DFT results

Experiment gives bulk NbPtGe (Pnma) a band gap of 0 eV (metallic, no gap). the (11-20) NbPtGe surface (P-6m2, hexagonal) (slab thickness = 12.9 Å) was studied in DFT (LDA), where its calculated band gap equals 0.0 eV.
Ta₃WRu₂ (Imma, orthorhombic) was studied in DFT (r2SCAN), where its calculated band gap equals 0.0 eV.
Within DFT (r2SCAN), the (100) Sr₃Al₂SnGe surface (Imm2, orthorhombic) (slab thickness = 8.7 Å) is found to have a mean distance to the nearest neighbour of 2.887 Å, a distance between the film's outermost nuclei of 7.764 Å and a shortest distance between two atoms of 2.413 Å.
A neutral Se interstitial in YTlSeTe (P-6m2, hexagonal) (periodic cell with 32 atoms) was studied in hybrid DFT (HSE06), where its largest shift of a host atom equals 2.047 Å.
Within hybrid DFT (HSE06), Cu substituting for Pd in FePd2Ni7 (P2/m) (1 in 6) (remark: doubtful: the cells may be in different spin or electronic states, so their differences needn't come from the stated change) is found to have a net spin moment of the cell of 29.71 μB.
A two-dimensional structure of W₂Mo₃S₄Se₆ (Cm, monoclinic) (2 layers thick) was studied in rVV10, where its cleavage energy equals 0.5 J/m².
Ni₅Al₃ (Pbam, orthorhombic) was studied in BLYP, where its density of states within about 0.4 eV of the Fermi level equals 0.442 states/eV per atom.
A neutral Ga antisite on the Sc site in ScGaN₂ (R-3m, rhombohedral) (relative to the pure elements, supercell of 28 atoms) was studied in hybrid DFT (HSE06) (remark: doubtful: it includes the strain energy of another functional's geometry), where its formation energy equals 4.0 eV.
A thin (001)-oriented layer of ZrGe₃ (thickness ≈ 10 Å, Y substituted for the outermost Zr) was studied in DFT (r2SCAN), where its calculated band gap equals 0.0 eV.
Gd₂Si₂O₇ (C2/m, monoclinic) was studied in DFT (r2SCAN), where its largest spin moment on one atom equals 6.921 μB.
A neutral Cd vacancy (site 1 of 3) in Cd3Zn4O7 (Cm) (28-atom cell) was studied in DFT (r2SCAN), where its net spin moment of the cell equals 1.977 μB and its largest spin moment on one atom equals 0.433 μB.
Within hybrid DFT (HSE06), the neutral Se vacancy (site 3 of 4) in a sheet of Nb₃ReSe₈ (periodic cell with 36 atoms) is found to have a density of states within about 0.4 eV of the Fermi level of 0.130 states/eV per atom, a net spin moment of the cell of 0.000 μB and a largest spin moment on one atom of 0.416 μB.
Within r2SCAN+rVV10, a two-dimensional structure of In₄Se₃S (P2/m, monoclinic) (thickness 1 layer) (remark: doubtful) is found to have an ionization energy of 6.3 eV.
Within DFT (r2SCAN), the (110) surface of Fe4Ir (I4/m) (4.6 Å film) is found to have a magnetic moment of 2.6 μB per atom.
Within DFT (r2SCAN), the (001) surface of Pt8Te (I4/mmm) (4.0 Å film) is found to have a surface energy of 1.6 J/m².
Substitutional Hg on the Cd site (site 2 of 3) in MgCd₇S₈ (P3m1, trigonal) (1 out of 14) was studied in DFT (r2SCAN), where its substitution energy equals 1.2 eV.
Within DFT (PBEsol), substitutional Ti on the Sc site (site 2 of 2) in YSc₄AlN₆ (Pmmm, orthorhombic) (1 out of 8) is found to have a calculated gap between filled and empty levels of 0.000 eV.
Within HISS+SOC, the (11-20) Au₂SnSb surface (R3m, rhombohedral) (slab thickness = 4.1 Å) is found to have a density of states within about 0.2 eV of the Fermi level of 0.336 states/eV per atom.
Within DFT (r2SCAN), In₃Se₂ (R-3m, rhombohedral) is found to have a lattice constant a of 4.105 Å and a lattice constant c of 27.73 Å.
Within optB88-vdW, substitutional Pb on the Ta site in Ba₂LaTaO₆ (C2/m, monoclinic) (1 out of 4) is found to have a calculated widest gap near the Fermi level of 2.841 eV and a calculated gap between filled and empty levels of 0.000 eV.
Substitutional Ga on the Si site in BaCo₂Si₂ (I4/mmm, tetragonal) (1 out of 10) was studied in SOGGA, where its substitution energy equals 0.8 eV.
Sc₈CS₄ (R-3m, rhombohedral) was studied in HSE12s, where its elastic constant C33 equals 174.9 GPa, its elastic constant C44 equals 58.23 GPa and its Poisson's ratio (Hill average) equals 0.247.
Within DFT (PBEsol), a thin (110)-oriented layer of TiAuZn₂ (thickness ≈ 9 Å, Cd substituted for the outermost Zn) is found to have a density of states within about 0.2 eV of the Fermi level of 0.585 states/eV per atom.
Within DFT (PBEsol), the (11-20) surface of KCrSeTe (R3m) (5.9 Å film) is found to have a magnetic moment of 0.8 μB per atom.
Within DFT (PBEsol), CoAgAl₂ (P-3m1, trigonal) is found to have a transverse speed of sound in a polycrystal of 3.088 km/s and an elastic Debye temperature of 425.6 K.
The (11-20) surface of PdAuNiSn2 (P3m1) (8.7 Å film) was studied in DFT (LDA) (remark: doubtful: it includes the strain energy of another functional's geometry), where its surface energy equals 1.2 J/m².
the (100) Pt₄CuAl₃ surface (Fmmm, orthorhombic) (slab thickness = 9.9 Å) was studied in r2SCAN+SOC, where its work function equals 4.9 eV.
Within HISS, the (11-20) surface of MgCdZn2Te4 (P3m1) (4.4 Å film) is found to have an electron affinity of 2.8 eV.
Within DFT (r2SCAN), the (110) Heusler HfNi₂Ga surface (slab thickness = 4.2 Å) is found to have a mean distance to the nearest neighbour of 2.470 Å, a distance between the film's outermost nuclei of 2.300 Å and a shortest distance between two atoms of 2.457 Å.
Within DFT (r2SCAN), the neutral Au vacancy (site 5 of 5) in MgAu₁₄Al (P4/mmm, tetragonal) (periodic cell with 32 atoms) is found to have a density of states within about 0.4 eV of the Fermi level of 0.304 states/eV per atom.
As measured, bulk SrGeOSe2 (P212121) has a band gap of 3.16 eV (UV-vis diffuse reflectance). the (100) SrGeOSe₂ surface (P2₁2₁2₁, orthorhombic) (slab thickness = 9.3 Å) was studied in HISS, where its calculated smallest direct gap equals 3.212 eV.
Within DFT (r2SCAN), a neutral Ni-on-As antisite (4-fold site) in Y2Ni4GeAs3 (P-4m2) (30-atom cell) is found to have a mean outward shift of the defect site's first shell of neighbours of 0.064 Å and a largest shift of a host atom of 0.193 Å.